According to HSE, SnGeTe3 [P-31m] has a density of states within about 0.4 eV of the Fermi energy of 0.291 states/eV per atom.

At the HSE level, the Mn_Nb defect in wolframite-type NbScO4 [P2/c] (site fraction 1/4) shows a computed largest spacing between adjacent energy levels near the Fermi level of 2.449 eV, a computed HOMO-LUMO gap of 0.761 eV, a net spin magnetic moment per cell of 2 μ_B and a largest local spin magnetic moment μ_spin of 2.440 μ_B. In the lab, undoped NbScO4 (monoclinic wolframite-type, P2/c) shows a band gap of 4.8 eV (powder, UV-vis diffuse reflectance).

At the r²SCAN level, PtTaS2Se2 [Cm] shows a density of states within about 0.2 eV of the Fermi energy of 0.555 states/eV per atom.

At the GGA-PBEsol level, Ga3AlAu3CuZr4 [R3m] shows a polycrystalline shear wave velocity of 2.480 km/s and an elastic Debye temperature θD of 306.9 K.

At the LDA level, the Re_Mn defect (site 1 of 2) in RhMn3Ti4 [Pmmm] (site fraction 1/12) (remark: doubtful: it includes the strain energy of another functional's geometry) shows a substitution energy E_sub of 0.1 eV.

According to r²SCAN, the (001) face of NpSb [Fm-3m] (9.2 Å slab) has a net spin moment of 2.0 μB per atom.

At the HSE12s level, the (110) face of OsLaRb2O6 [Fm-3m] (6.0 Å slab) (remark: doubtful: it includes the strain energy of another functional's geometry) shows a γ_surf of 0.7 J/m².

According to r²SCAN, Ba2Pd6CuP [R-3m] has a density of states within about 0.2 eV of the Fermi energy of 0.245 states/eV per atom.

At the optB88-vdW level, the (10-10) face of CuAu5 [P-62m] (8.5 Å slab) (remark: doubtful) shows a density of states within about 0.2 eV of the Fermi energy of 0.306 states/eV per atom.

At the HISS level, the V_O[0] defect (4-fold site) in IrLi2Na2O4 [C2/m] (cell size N_atoms = 27) (remark: doubtful) shows a computed largest spacing between adjacent energy levels near the Fermi level of 1.325 eV.

According to HSE, the V_As[0] defect (site 2 of 2) in HfMnAs2O8 [I-4m2] (cell size N_atoms = 36) (remark: not the ground state; doubtful) has a computed largest spacing between adjacent energy levels near the Fermi level of 1.599 eV, a computed HOMO-LUMO gap of 0.040 eV, a net spin magnetic moment per cell of 10 μ_B and a largest local spin magnetic moment μ_spin of 4.278 μ_B.

According to r²SCAN, the (100) face of AlGaFe [I4mm] (12.1 Å slab) has a γ_surf of 1.9 J/m².

At the GGA-PBEsol level, AlCu4Ti [Cmmm] shows a V/N of 13 Å³ per atom.

According to MACE-MPA-0 (machine-learned potential), the (100) face of Bi2Mn2Ba [I4/mmm] (4.5 Å slab) (remark: not the ground state) has a γ_surf of 0.5 J/m².

According to r²SCAN, a slab cut parallel to the (001) plane of NiSi (thickness ~11 Å, Hf replacing the outermost Ni atoms) has a density of states within about 0.2 eV of the Fermi energy of 0.353 states/eV per atom.

At the r²SCAN level, the Hf_Ti defect in Co3TaTi2 [P4/mmm] (site fraction 1/8) (remark: doubtful: it relaxed to a cell whose proportions differ from the given one's by over 8%) shows a density of states within about 0.4 eV of the Fermi energy of 0.596 states/eV per atom, a spin polarisation in the vicinity of the Fermi level of 65.46 %, a net spin magnetic moment per cell of 14.9 μ_B and a largest local spin magnetic moment μ_spin of 1.559 μ_B.

At the HSEsol level, the Nb_Pt[0] defect in CuPt2Mo4Nb [P-4m2] (cell size N_atoms = 32) shows a density of states within about 0.4 eV of the Fermi energy of 0.570 states/eV per atom.

At the HISS level, the (010) face of MgBaO2 [Pnma] (6.9 Å slab) (remark: doubtful: the cells may differ in a second way, such as a distortion that only some of them made, so their differences needn't come from the stated change) shows a CBM depth below vacuum of 2.2 eV.

At the r²SCAN+rVV10 level, Ti2CSi [P63/mmc] shows a density of states within about 0.4 eV of the Fermi energy of 0.363 states/eV per atom.

At the HSE level, the (110) face of TiSnAg2S4 [Pmn21] (10.5 Å slab) shows a computed minimum direct energy gap of 2.317 eV.

According to optB88-vdW, Heusler AlRu2Nb has a density of states within about 0.4 eV of the Fermi energy of 0.118 states/eV per atom.

According to PBEsol+DMFT, Mn4VHf [F-43m] has a long-time d-shell moment in the paramagnet (maximum over sites) of 0.988 μ_B and a largest equal-time local magnetic moment of any d shell of 2.287 μ_B.

According to HISS, the (11-20) face of Sr2CN2F2 [P-3m1] (8.0 Å slab) has a computed band gap of 4.3 eV.

According to r²SCAN+SOC, ZnPt6Sb [P4/mmm] has a density of states within about 0.4 eV of the Fermi energy of 0.458 states/eV per atom.